{"formula": "Zr2HfCN2", "sg": "I4/mmm", "xc": "RPBE", "remark": "doubtful: it includes the strain energy of another functional's geometry", "formation energy [eV/atom]": -1.39}
{"formula": "Mg2SiGeO6", "sg": "R3", "xc": "MACE-MPA-0 (machine-learned potential)", "elastic stiffness coefficient c44 [GPa]": 85.19, "Poisson's ratio (Voigt–Reuss–Hill average)": 0.250, "polycrystalline longitudinal sound velocity [km/s]": 8.613, "transverse elastic wave velocity in the polycrystal [km/s]": 4.975, "ΘD (elastic) [K]": 775.0}
{"formula": "ThV2H2", "sg": "P6/mmm", "xc": "PET-OMat-S (machine-learned potential)", "Voigt–Reuss–Hill shear modulus [GPa]": 48.17, "polycrystalline Young's modulus (Hill) [GPa]": 123.9, "elastic stiffness coefficient c11 [GPa]": 126.7, "elastic stiffness coefficient c12 [GPa]": 82.26, "elastic stiffness coefficient c13 [GPa]": 52.78, "elastic stiffness coefficient c33 [GPa]": 259.7}
{"formula": "Tm2FeCo3Ge4", "sg": "P-4m2", "xc": "GGA-PBE", "volume per atom [Å3/atom]": 15.6}
{"formula": "rhombohedral perovskite KNbO3", "case": "initial space group Cc", "xc": "GGA-PBE", "formation energy [eV/atom]": -2.56, "measured": "KNbO3 (orthorhombic perovskite, Amm2): formation enthalpy -1336 kJ/mol (powder, 298 K, oxide melt solution calorimetry with thermochemical cycle)"}
{"formula": "Sn2Ge2SeSTe2", "sg": "Pm", "case": "+3% (001) biaxial strain", "xc": "LDA", "volume per atom [Å3/atom]": 26.2}
{"formula": "cubic perovskite RbFeF3", "xc": "SCAN", "remark": "not the ground state", "magnetization M [μ_B/atom]": 0.00, "measured": "RbFeF3 (phase not stated): saturation moment per atom 0.103 μB (1.46 K, weak spontaneous moment)"}
{"formula": "Sr2TiNbO6", "sg": "P4/mmm", "case": "-2.4% (110) biaxial strain", "xc": "MACE-MPA-0 (machine-learned potential)", "volume per atom [Å3/atom]": 12.6}
{"formula": "ZrNCl", "case": "sheet, -2.4% biaxial strain in its plane", "xc": "r²SCAN", "ionization potential (IP) [eV]": 6.57}
{"formula": "anti-K2NiF4-type Ba4As2O", "case": "+2.4% biaxial strain in (100), no Poisson relaxation", "xc": "HSE06@PBE", "calculated lowest direct band-gap energy E_dir [eV]": 1.291}
{"formula": "CdMnTe2", "sg": "Cm", "case": "+0.75% shear strain between [100] and [010]", "xc": "RPBE", "magnetization M [μ_B/atom]": 0.00}
{"formula": "ordered In0.75Al0.25N", "sg": "Pm", "case": "+0.75% (100) biaxial strain", "xc": "PBE+D3", "orientationally averaged effective hole mass (harmonic average) [mₑ]": 0.211}
{"formula": "Na2GeO2", "sg": "P212121", "case": "at the lattice parameters of Na2SnO2", "xc": "GGA-PBEsol", "ΘD (elastic) [K]": 317.2}
{"formula": "B2AlP2As", "sg": "P3m1", "xc": "PET-MAD-S 1.6 (machine-learned potential)", "remark": "without LO-TO splitting", "highest phonon wavenumber at q = 0 (without LO–TO splitting) [1/cm]": 746}
{"formula": "PbGe3Si2N8", "sg": "Pm", "case": "-3.6% strain applied along the [010] axis", "xc": "PET-MAD-S 1.6 (machine-learned potential)", "energy relative to the unstrained structure [meV atom⁻¹]": 19.74, "uniaxial stress σ (positive in tension) [GPa]": -14.50}
{"formula": "Y3TaO7", "sg": "C2221", "xc": "GGA-PBEsol", "formation energy [eV/atom]": -3.53}